First-principles data

HISS run on Ca₄Ru (space group No. 221) (remark: without LO-TO splitting) finished: ω_max(Γ) = 202 1/cm
MACE-MPA-0 (machine-learned potential) run on Nb₃Zn₂In (space group No. 123), in the Hf₃Zn₂In lattice (remark: without LO-TO splitting) finished: ω_max(Γ) = 190 1/cm
r2SCAN run on BaCaBeSb₂ (space group No. 36), at 1.5 GPa (remark: without LO-TO splitting) finished: ω_max(Γ) = 373 1/cm
MACE-MPA-0 (machine-learned potential) run on BaRh₂GeAs (space group No. 107), (001) plane strained biaxially by +3% (remark: without LO-TO splitting) finished: ω_max(Γ) = 208 1/cm
r2SCAN run on Au₂Ag₂SnSb (space group No. 107) (remark: without LO-TO splitting) finished: ω_max(Γ) = 139 1/cm
r2SCAN run on TaMo₄ (space group No. 166) (remark: without LO-TO splitting) finished: ω_max(Γ) = 247 1/cm
r2SCAN run on CsBa₂O₆At (space group No. 148) (remark: without LO-TO splitting) finished: ω_max(Γ) = 643 1/cm
PBEsol run on Ba4PBiO (space group I4mm) (remark: without LO-TO splitting) finished: ω_max(Γ) = 290 1/cm
SevenNet-l3i5 (machine-learned potential) run on Mg₂HgZn₃Te₆ (space group No. 156) (remark: without LO-TO splitting) finished: ω_max(Γ) = 251 1/cm
PBEsol run on WRh₄Al₃ (space group No. 123) (remark: without LO-TO splitting) finished: ω_max(Γ) = 401 1/cm
PBEsol run on Ca₂Co₂BSi (space group No. 71), (100) plane strained biaxially by -3% (remark: without LO-TO splitting) finished: ω_max(Γ) = 894 1/cm
r2SCAN run on Ga₃AlPAs₃ (space group No. 25) (remark: without LO-TO splitting) finished: ω_max(Γ) = 418 1/cm
PET-OMat-S (machine-learned potential) run on IrNi₂ZnB (space group No. 123) (remark: without LO-TO splitting) finished: ω_max(Γ) = 713 1/cm
PBEsol run on ZnTe, -1.6% strain applied along the [111] axis (remark: without LO-TO splitting) finished: ω_max(Γ) = 187 1/cm [experiment: unstrained ZnTe (zinc blende, F-43m): highest zone-centre phonon = 177 cm⁻¹ (single crystal, 300 K, off-resonance Raman)]
PBEsol run on hexagonal close-packed Ni, +3% shear deformation between [11̄00] and [112̄0] (remark: without LO-TO splitting) finished: ω_max(Γ) = 307 1/cm
CHGNet 0.3.0 (machine-learned potential) run on CdZn₄Se₄Te (space group No. 160) (remark: without LO-TO splitting) finished: ω_max(Γ) = 188 1/cm
HSE06 run on SbSeO (space group No. 139), in the SbSO lattice (remark: without LO-TO splitting) finished: ω_max(Γ) = 429 1/cm
PBEsol run on Ti₆Ga₂C (space group No. 123), +2% strain applied along the [001] axis (remark: without LO-TO splitting) finished: ω_max(Γ) = 739 1/cm
MACE-MPA-0 (machine-learned potential) run on Sr₂Ru₄Ge₂AsP (space group No. 38) (remark: without LO-TO splitting) finished: ω_max(Γ) = 330 1/cm
r2SCAN run on Sc5Au (space group C2/m) (remark: without LO-TO splitting) finished: ω_max(Γ) = 229 1/cm
PET-OMAD-S (machine-learned potential) run on Hf₂Ti₂CN₃ (space group No. 47) (remark: without LO-TO splitting) finished: ω_max(Γ) = 722 1/cm
PBEsol run on TaZnSi₂ (space group No. 123) (remark: without LO-TO splitting) finished: ω_max(Γ) = 295 1/cm
PBEsol run on AgPbTeF (space group P4/nmm), at 6 GPa (remark: without LO-TO splitting) finished: ω_max(Γ) = 252 1/cm
r2SCAN run on In4Al4NAs7 (space group R3m) (remark: without LO-TO splitting) finished: ω_max(Γ) = 706 1/cm
rVV10 run on SiSe2 (space group P-3m1) (remark: without LO-TO splitting) finished: ω_max(Γ) = 436 1/cm [experiment: SiSe2 (bulk chain structure of edge-sharing tetrahedra, Ibam): highest zone-centre phonon = 515 cm⁻¹ (Raman)]
PBEsol run on Cs3TeO4F (space group P-43m) (remark: without LO-TO splitting) finished: ω_max(Γ) = 764 1/cm
PBEsol run on ordered Ta₀.₅Nb₀.₅Co₃ (space group No. 123) (remark: without LO-TO splitting) finished: ω_max(Γ) = 268 1/cm
PBEsol run on LaBiAl₂O₆ (space group No. 146), (0001) plane strained biaxially by +2% (remark: without LO-TO splitting) finished: ω_max(Γ) = 698 1/cm
r2SCAN run on Sr₃SSe₂ (space group No. 164) (remark: without LO-TO splitting) finished: ω_max(Γ) = 235 1/cm
r2SCAN run on La₂NiZn (space group No. 38), (001) plane strained biaxially by +1.5% (remark: without LO-TO splitting) finished: ω_max(Γ) = 165 1/cm
r2SCAN+rVV10 run on Sn₂S₂SeTe (space group No. 156) (remark: without LO-TO splitting) finished: ω_max(Γ) = 317 1/cm
PBEsol run on ordered Mg₀.₂₅Cd₀.₇₅Se (space group No. 215) (remark: without LO-TO splitting) finished: ω_max(Γ) = 274 1/cm